α-GeSe (Pnma, #62), 2D sheet, 2 ML
functional: GLLB-SC
calculated smallest direct gap: 1.712 eV
lab value: GeSe (Pnma): smallest direct gap 1.52 eV (nanostructure, 4 layers, diffuse reflectance)

MgCdS2 (P4/mmm)
functional: HSE03
remark: doubtful: it includes the strain energy of another functional's geometry
energy of mixing from CdS and MgS in the Fm-3m structure: 31.61 meV/atom

Ga₆AsP₂Sb₃ (P31m, #157)
functional: DFT (LDA)
formation energy: -0.18 eV/atom

Ga₄In₃Al₅As₁₂ (P1, #1)
functional: HSEsol
calculated band gap: 1.28 eV

Sn₂Hf₂Se₃S₅ (Cm, #8), 2D sheet, 2 ML
functional: DFT-PBE
remark: doubtful
work function: 6.43 eV

Ti₂ZrSr₃O₉ (P-3m1, #164), neutral V_Sr defect (site 2 of 2), 30-atom cell, μi = μi(pure element)
functional: MACE-MPA-0 (machine-learned potential)
formation energy: 7.94 eV

PdSb₂ (Pa-3, #205), (001) face, 6.5-Å-thick slab
functional: DFT-PBEsol
surface energy: 0.75 J/m2

β-Si₃N₄
functional: TPSS
calculated widest gap near the Fermi level: 4.377 eV
calculated gap between filled and empty levels: 4.377 eV
lab value: Si3N4 (amorphous): band gap 5.0 eV (298 K)